First-principles data

We ran r2SCAN meta-GGA on K4CuCl5 [P2_1/m] and found that its formation energy from the elements is -1.88 eV/atom.
We ran r2SCAN meta-GGA on Hf3N4H2 [R-3m] and found that its K0 is 91 GPa.
When Mn(H2PO4)2 [C2/c] is calculated with r2SCAN+U+rVV10, the volume is 9.4 Å³/atom.
We ran HSE06 hybrid DFT on In2VO4(AsO4) [Amm2] and found that its theoretical energy band gap is 4.22 eV.
When B2CS [I-42d] is calculated with evGW0 from r2SCAN, the minimum vertical QP gap in eigenvalue-only self-consistent GW with fixed W (evGW0) is 2.58 eV.
When ZrTa2O7 [C2/c] is calculated with r2SCAN meta-GGA, the total magnetic moment per atom is 0.00 μB per atom.
In the lab, HgAl2S4 (I-4) shows a volume of 22.07 Å³/atom (diffraction). We ran r2SCAN+rVV10 on defect chalcopyrite HgAl2S4 and found that its volume is 22.3 Å³/atom.
We ran r2SCAN meta-GGA on the (001) surface of Cs2Na2SnSi11As10P2 [Pm] and found that its surface energy per unit area is 0.25 J m-2.